Calculated properties

- SeCl₄ (C2/c, no. 15): PBE0 (remark: it relaxed far from the starting structure) formation energy per atom -0.33 eV atom⁻¹ [expt.: formation enthalpy = -188.3 kJ/mol (298 K)]
- Cr3Si-type Mo₃Si: revPBE+D3 formation energy per atom -0.43 eV atom⁻¹ [expt.: formation enthalpy = -0.3016 eV/atom (298 K)]
- triclinic CuWO₄: r²SCANh formation energy per atom -1.80 eV atom⁻¹ [expt.: formation enthalpy = -1105 kJ/mol (298 K)]
- corundum-type Mg₄Nb₂O₉: HSEsol formation energy per atom -2.92 eV atom⁻¹ [expt.: formation enthalpy = -4424 kJ/mol (powder, DSC heat of reaction of MgO with Nb2O5)]
- NiTa₂O₆ (P4₂/mnm, no. 136): vdW-DF-cx formation energy per atom -2.44 eV atom⁻¹
- LaAu (Pnma, no. 62): PBEsol formation energy per atom -0.79 eV atom⁻¹
- LiMgPO4 (Pnma): LDA formation energy per atom -2.88 eV atom⁻¹
- tetragonal SrC₂: MS2 formation energy per atom -0.02 eV atom⁻¹ [expt.: formation enthalpy = -18 kcal/mol (298 K)]
- LaB6 (Pm-3m): BEEF-vdW formation energy per atom -0.56 eV atom⁻¹ [expt.: formation enthalpy = -400.4 kJ/mol, or -0.5928 eV/atom (298 K, solution calorimetry in Pt)]
- Mo2C (Pbcn): MACE-MPA-0 (a learned potential that was trained on PBE), at its own relaxed structure and not DFT's formation energy per atom -0.12 eV atom⁻¹ [expt.: formation enthalpy = -52.3 kJ/mol (orthorhombic, 298 K)]
- antifluorite Na₂S: PET-OMat (a learned potential that was trained on PBE), at its own relaxed structure and not DFT's formation energy per atom -1.07 eV atom⁻¹ [expt.: formation enthalpy = -89.8 kcal/mol (291 K)]
- Ni2TiIn (Fm-3m): PBEsol formation energy per atom -0.38 eV atom⁻¹ [expt.: formation enthalpy = -0.2954 eV/atom (298 K, direct reaction calorimetry)]